First-principles data

compound & space group & system & functional & remark & result & observed \\
\hline
LuPdGa2 & Cmmm & on the lattice of LaPdGa2 & GGA-PBE & - & mean distance to the nearest neighbour 2.720 Å; mean distance from the Lu site to its 14 nearest neighbours 3.358 Å & - \\
Ba$_2$ZrTiO$_6$ & Fm$\bar{3}$m & - & GGA-PBE & - & volume 14.0 Å³ per atom & - \\
NaLiTaNbO$_6$ & R3 & (11$\bar{2}$0) biaxial strain, ε = +3% & HSE06@PBE & - & theoretical smallest direct gap 4.882 eV & - \\
NiRu & P4/mmm & keeping the NiFe lattice & AM05+SOC & - & net magnetic moment 0.00 μB per atom & - \\
β-tridymite SiO$_2$ & - & (11$\bar{2}$0) biaxial strain, ε = -3% & PBE+D3(BJ) & - & energy relative to the unstrained cell 20.10 meV/atom; mean in-plane stress, positive in tension -6.090 GPa & - \\
La$_2$AgCuGe$_4$ & P$\bar{4}$m2 & - & GGA-PBE & - & formation energy -0.38 eV per atom & - \\
fluorite-type SnO2 & Fm-3m & - & vdW-DF-C09 & - & formation energy -1.63 eV per atom & SnO2 (tetragonal, P42/mnm): formation enthalpy = -2.01 eV/atom (293 K) \\
In4PSb3 & P3m1 & +1.6% biaxial strain in the (0001) plane & vdW-DF2 & - & volume 38.6 Å³ per atom & - \\
Ga$_2$InN$_3$ & R3 & +1.6% strain applied along the [0001] axis & GGA-PBEsol & - & hole mass (harmonic mean over directions) 0.258 m_e; energy relative to the unstrained cell 2.686 meV/atom; uniaxial stress, positive in tension 4.381 GPa & - \\
high-pressure hexagonal Li$_2$CO$_3$ & - & - & MACE-MPA-0 (machine-learned potential) & - & lowest optical phonon at the zone centre (negative if imaginary) 99.78 cm⁻¹ & - \\
beta-Li2SO4 & P21/c & -2.25% uniaxial strain along [010] & MACE-MPA-0 (machine-learned potential) & - & energy relative to the unstrained cell 1.139 meV/atom; uniaxial stress, positive in tension -1.280 GPa & - \\
Ta$_5$Ge$_3$ & P6$_3$/mcm & - & GGA-PBEsol & - & formation energy -0.34 eV per atom & - \\
L10 PdNi & P4/mmm & - & GGA-PBEsol & - & density of states within about 0.4 eV of the Fermi level 1.493 states/eV per atom; spin polarisation near the Fermi level -57.02 %; largest spin moment on one atom 0.783 μB; energy relative to the R-3m order -33.59 meV/atom & - \\
GaN & - & - & GGA-PBEsol & without LO-TO splitting & highest zone-center phonon frequency 677 cm⁻¹ & highest zone-centre phonon = 692 cm⁻¹ (300 K, inelastic x-ray scattering) \\
LiLaTi$_2$O$_6$ & Pmm2 & - & DFT-LDA & - & formation energy -3.46 eV per atom & - \\
Ti$_2$TaNbN$_4$ & R3m & +1.6% biaxial strain in (0001), no Poisson relaxation & r²SCAN & - & density of states within about 0.2 eV of the Fermi level 0.438 states/eV per atom; energy relative to the unstrained cell 10.13 meV/atom; mean in-plane stress, positive in tension 10.07 GPa & - \\
rocksalt HfN & - & - & rSCAN & - & formation energy -2.01 eV per atom & formation enthalpy = -368.84 kJ/mol, or -1.9114 eV/atom (298 K) \\
HfNb$_2$O$_6$ & C2 & keeping the HfTi$_2$O$_6$ lattice & GGA-PBE & - & mean distance to the nearest neighbour 1.909 Å; mean distance from the Nb site to its 4 nearest neighbours 1.906 Å & - \\
EuMo$_2$Fe$_{10}$ & Immm & - & PBE+U & - & net magnetic moment 0.88 μB per atom & - \\
Ge$_2$SSe & Pmn2$_1$ & - & HSE06@PBE & - & theoretical smallest direct gap 1.689 eV & Ge2SSe (alloy, Pnma): smallest direct gap = 1.38 eV (polarised absorption and photoreflectance) \\
H$_2$MnFeO$_4$ & Pmc2$_1$ & P = 6 GPa & GGA-PBEsol & - & density of states within about 0.4 eV of the Fermi level 0.410 states/eV per atom; spin polarisation near the Fermi level -33.51 %; largest spin moment on one atom 3.395 μB & - \\
Ga$_4$InN$_5$ & R$\bar{3}$m & - & PET-OMat-S (machine-learned potential) & - & formation energy 0.06 eV per atom & - \\
GeSiO$_4$ & P6$_3$ & P = 9 GPa & WC & - & volume 14.4 Å³ per atom & - \\
HfSnTi2O8 & P2 & - & GGA-PBEsol & doubtful & mean electron effective mass 4.41 electron masses & - \\